r²SCAN+D3(BJ) run on C7H5Cl2NO2 [P-1, triclinic] (remark: doubtful) finished: m_e* = 3.46 m_e
r²SCAN+rVV10 run on orthorhombic iron disilicide, P = 6 GPa finished: atomic volume = 11.8 A^3/atom [lab value: FeSi2 (Cmce) at ambient pressure: volume 12.54 Å³/atom (diffraction)]
HISS run on ordered MnSe0.5Te0.5 [P3m1, trigonal], using the Cd2SeTe cell parameters finished: G_Hill = 15.83 GPa, isotropic Young's modulus in the Voigt–Reuss–Hill (VRH) scheme = 41.40 GPa, C11 = 57.93 GPa, C12 = 26.33 GPa, C13 = 22.59 GPa, C33 = 63.79 GPa
r2SCAN run on Hg3SeTe2 [Cc, monoclinic] finished: mean distance between the mercury site and the 4 closest atoms = 2.794 Å